DFT results

formula  symmetry  system  expt.  theory  remark  result
PbSiC2  R3m  -3% biaxial strain in the (0001) plane  -  PBE0@PBE  -  calculated band gap 1.62 eV
HfZrSe6  -  sheet, +3% biaxial strain in its plane  -  DFT-r2SCAN  doubtful  ionization energy 5.67 eV
Na2Zn2SiSe  P4mm  -  -  DFT-r2SCAN  -  calculated band gap 0.56 eV
cesium strontium iodide  P1  -  -  DFT-PBE  -  electron effective mass 0.34 electron masses
WMo7  P2/m  ε_biax = +2.4% in the (100) plane  -  EAM (force field)  -  volume 16.1 Å³ per atom
Pd4GeSi3  Pm  -  -  SevenNet-0 (machine-learned potential)  doubtful: it relaxed to a cell whose proportions differ from the given one's by over 8%  lowest optical phonon at the zone centre (negative if imaginary) 64.79 cm⁻¹
Ba2BiTaO6  P4/mmm  under 12 GPa pressure  Ba2BiTaO6 (R-3): band gap 3.2 eV (film, 40 nm, optical absorption)  RPBE  -  calculated band gap 0.00 eV
cubic ZrO2  Fm-3m  at 12 GPa  ZrO2 (monoclinic, P21/c) at ambient pressure: highest zone-centre phonon 757 cm⁻¹ (highest Raman-active mode, Raman spectroscopy)  rigid-ion Morse (force field)  without LO-TO splitting  highest zone-center phonon 755 cm⁻¹
Al3P2As  P3m1  -  -  DFT-PBE  -  electron effective mass 0.33 electron masses
Ag5CuSn2  Pm  -  -  DFT (LDA)  -  formation energy -0.01 eV per atom
WZrS3Se  P3m1  ε_biax = +2.4% in the (0001) plane  -  r2SCAN+D3(BJ)  -  energy relative to the unstrained cell 16.60 meV/atom; mean in-plane stress, positive in tension 5.207 GPa
lead nickel tungstate  Fm-3m  -2% uniaxial strain parallel to [001]  -  DFT-r2SCAN  -  hole mass (harmonic mean over directions) 0.696 m_e; largest spin moment on one atom 1.697 μB; energy relative to the unstrained cell 2.856 meV/atom; uniaxial stress, positive in tension -3.606 GPa
chromium disilicide  P6422  -1.2% uniaxial strain parallel to [0001]  unstrained CrSi2 (P6222): band gap 0.3 eV (300 K)  HSEsol  -  calculated band gap 1.34 eV
YNbO4  Cmmm  -  YNbO4 (C2/c): band gap 4.1 eV  LAK  -  calculated smallest direct gap 2.918 eV
InAl2P3  P3m1  on the lattice of InAl2As3  -  DFT-PBEsol  -  bulk modulus 47 GPa
monoclinic cesium hydrogen sulfate  -  ε_biax = -1% in the (100) plane  -  HSE06@PBE  -  calculated band gap 7.22 eV
strontium iron niobate  P4/mmm  -  -  DFT-PBEsol  -  density of states within about 0.2 eV of the Fermi level 0.273 states/eV per atom; spin polarisation near the Fermi level -41.69 %; largest spin moment on one atom 3.273 μB
LiV2O4  P2/m  -  LiV2O4 (Fd-3m): volume 10.00 Å³/atom (295 K, diffraction)  DFT-PBE  -  volume 10.3 Å³ per atom
cadmium chloride  Pnnm  -  CdCl2 (R-3m): band gap 6.4 eV (single crystal, near-normal-incidence reflectance)  HSE06@PBE  -  calculated smallest direct gap 4.159 eV
CsLiZnF4  P4/mmm  under 8 GPa pressure  -  PBE+D3  -  calculated smallest direct gap 5.558 eV
TaCrCN  Pmm2  -  -  DFT (LDA)  -  calculated band gap 0.00 eV
TiMoCSn  Pmm2  -  -  DFT-PBE  -  density of states within about 0.2 eV of the Fermi level 1.106 states/eV per atom
LiPdAl2  Fm-3m  at 5 GPa  LiPdAl2 (Fm-3m) at ambient pressure: volume 13.81 Å³/atom (diffraction)  SCAN  -  volume 13.2 Å³ per atom
IrPdGeSi  Pm  ε_biax = +2.4% in the (100) plane  -  DFT (LDA)  -  density of states within about 0.2 eV of the Fermi level 0.165 states/eV per atom; mean in-plane stress, positive in tension 7.118 GPa
potassium tetrachloropalladate(II)  P4/mmm  -  volume 28.77 Å³/atom (diffraction)  DFT (LDA)  -  volume 25.6 Å³ per atom
HfZrC2  R-3m  ε_biax = -2.4% in the (0001) plane  -  DFT-PBEsol  -  lattice constant a 3.201 Å; lattice constant c 16.29 Å; density 10.12 g/cm³; mean distance to the nearest neighbour 2.287 Å; shortest distance from Hf to its first shell of neighbours 2.281 Å; longest distance from Hf to its first shell of neighbours 2.281 Å
FePtNi6  P4/mmm  -  -  MACE-MPA-0 (machine-learned potential)  without LO-TO splitting  highest zone-center phonon 249 cm⁻¹
B2 TaRu  Pm-3m  -  -  rSCAN  doubtful  mean Fermi velocity 3.152 10⁵ m/s
Eu4La3Pt4Ni12  I-42m  -  -  PBE+U  -  lattice constant a 7.526 Å; lattice constant c 14.50 Å
Na2HCl  R-3m  -  -  DFT-PBE  -  electron effective mass 0.53 electron masses
Co2ZrPt2  I4/mmm  -  -  AM05  doubtful: it includes the strain energy of another functional's geometry  formation energy -0.30 eV per atom
GeSi2N4  P21/m  +1.6% equibiaxial strain in (001), other strain components zero  -  PET-MAD-S 1.6 (machine-learned potential)  -  energy relative to the unstrained cell 9.053 meV/atom; mean in-plane stress, positive in tension 7.936 GPa